Crystal  Symmetry  Case  measured  Method  Remark  Result
MgPb4TeS3Se  Cm  -  -  r²SCAN  -  m$_h$* (harmonic average over directions) 0.268 m_0; highest phonon frequency at q = 0 for the cell used in the calculation 230.1 1/cm; MgPb$_4$S$_4$Se–MgPb$_4$Te$_4$Se mixing energy (C2/m endmembers as reference) 25.06 meV atom⁻¹
SrAuCuGe2  I-4m2  -  -  HSE12  -  K$_0$ 79 GPa
CdMg$_7$S$_5$Se$_3$  No. 156  -  -  r²SCAN  without LO-TO splitting  highest-frequency Γ mode without LO–TO splitting 398 1/cm
PdS2Cl6  P-1  at 4 GPa  -  PET-OMAD-S+D3(BJ) (machine-learned potential)  doubtful: it relaxed to a cell whose proportions differ from the given one's by over 8%  volume per atom 19.7 Å³ per atom
CrHfAs2  P-3m1  -1% biaxial strain in the (0001) plane  -  HSEsol  -  volume per atom 17.8 Å³ per atom
AlB$_2$GaP$_4$  No. 6  -2.4% (100) biaxial strain, out-of-plane dimension fixed  -  HSE06  -  mean nearest-neighbour (NN) spacing 2.042 Å; shortest P–X distance (X in the first shell) 1.933 Å; maximum first-shell bond length around phosphorus 2.306 Å
BCo$_2$GeY  No. 107  -  -  r²SCAN  -  ρ(300 K) 19.2 μΩ-cm
AlCGa$_3$O$_4$  No. 9  -  -  PBEsol  -  longitudinal wave velocity of the polycrystalline aggregate 6.709 km/s; shear sound speed (polycrystalline) 3.632 km/s; Debye temperature Θ$_D$ from the average sound velocity 508.2 K
BaCaGaPd  No. 160  -  -  HSE06  doubtful: it includes the strain energy of another functional's geometry  formation energy from the elements -0.58 eV/atom
HfRu$_2$Ti  No. 225  (001) plane strained biaxially by +1.2%  -  r²SCAN  -  volume per atom 16.0 Å³ per atom
BeCdGe$_2$P$_4$  No. 82  -  -  TM  -  formation energy from the elements -0.11 eV/atom
Cl$_4$F$_2$Rb$_2$Sn  No. 12  same cell size and shape as Rb$_2$GeF$_2$Cl$_4$  -  HSE06  -  lowest optical phonon frequency at Γ (imaginary shown as negative) -42.32 1/cm
Al$_4$Ba$_2$GeSi$_3$  No. 115  -  -  PBEsol  -  K$_0$ 63 GPa
BCaRu$_2$Zn$_2$  No. 123  -  -  HSE06  -  lowest optical phonon frequency at Γ (imaginary shown as negative) 118.3 1/cm
Zr3Sc3Ru2Pd4  I4/mmm  +1.6% biaxial strain in the (110) plane, other dimensions held  -  r²SCAN  without LO-TO splitting  highest-frequency Γ mode without LO–TO splitting 252 1/cm
Al$_2$CaS$_4$  No. 166  sheared by +3% between the [1-100] and [0001] axes  Al2CaS4 (Fddd): optical gap = 4.83 eV (at 13 K, by optical absorption, on a single crystal)  rVV10  -  theoretical direct band gap 1.428 eV
Rb2Sc2F4Br3Cl  I4mm  -4.5% biaxial strain in the (001) plane, other dimensions held  -  PBEsol  -  lowest optical phonon frequency at Γ (imaginary shown as negative) -126.6 1/cm; mean clamped-ion dielectric constant 3.117; orientationally averaged refractive index in the long-wavelength limit 1.766; birefringence (n$_e$ − n$_o$) 0.186
AlNi$_4$Sb  No. 216  same cell size and shape as MgNi$_4$Sb  -  PBEsol+DMFT  -  largest long-lived d-shell local moment in the paramagnetic state 0.118 Bohr magnetons; maximum short-time (τ = 0) d-shell moment 1.011 Bohr magnetons; mass enhancement factor 1.617
C$_4$Si$_2$TaTi  No. 156  -  -  HSEsol  -  lowest optical phonon frequency at Γ (imaginary shown as negative) 79.82 1/cm
Co$_2$Ge$_2$Hf  No. 139  -  -  PET-OMat-S (machine-learned potential)  -  formation energy from the elements -0.40 eV/atom
SrMgCu2As2  P-3m1  -  -  PBEsol  -  polycrystalline shear modulus in the Voigt-Reuss-Hill approximation 36.49 GPa; Young's modulus (Voigt–Reuss–Hill average) 93.45 GPa; second-order elastic constant C$_{11}$ 169.7 GPa; second-order elastic constant C$_{12}$ 56.21 GPa; second-order elastic constant C$_{13}$ 39.20 GPa; second-order elastic constant C$_{33}$ 79.71 GPa
CaCs$_2$S$_2$  No. 72  -  -  HSE12  -  highest phonon frequency at q = 0 for the cell used in the calculation 305.9 1/cm
Mg4BrClI6  Cm  -  -  LDA  -  formation energy from the elements -1.53 eV/atom
AlCo$_2$Ta  No. 123  -  -  LDA  -  Debye temperature Θ$_D$ from the average sound velocity 438.3 K
As$_3$La$_6$PSe$_2$  No. 5  -  -  HSEsol+SOC  -  theoretical VBM–CBM gap 0.00 eV
CuSi  No. 71  -  -  HSEsol  -  electronic DOS in a window of about ±0.2 eV centered on the Fermi energy 0.195 states/eV per atom; mean Fermi velocity ⟨v$_F$⟩ 10.10 10⁵ m/s
Al$_2$NbRu$_6$Ti$_3$  No. 12  -  -  GAM  -  formation energy from the elements -0.69 eV/atom
C$_3$NbSiW  No. 156  (10-10) plane strained biaxially by +1.6%  -  PBEsol  -  electronic DOS in a window of about ±0.2 eV centered on the Fermi energy 0.452 states/eV per atom; ΔE vs. the undeformed cell 8.473 meV atom⁻¹; ⟨σ$_∥$⟩ (tension positive) 6.843 GPa
GeLaZn  No. 191  -  -  MACE-MPA-0 (machine-learned potential)  -  lowest optical phonon frequency at Γ (imaginary shown as negative) 56.20 1/cm
Al$_2$Ga$_2$P$_3$Sb  No. 38  -  -  r²SCAN  -  volume per atom 22.4 Å³ per atom
CoCrFeSn  No. 216  -  -  r²SCAN  doubtful: the cells may be in different spin or electronic states, so their differences needn't come from the stated change  density ρ 8.410 g/cm³; mean nearest-neighbour (NN) spacing 2.636 Å; cell parameter a 6.086 Å; average nearest-neighbor distance at the 8-coordinate Sn site 2.636 Å
BiSbSeTe2  P2/m  -1.5% uniaxial strain along [010]  -  HSE06+D3(BJ)  -  volume per atom 29.5 Å³ per atom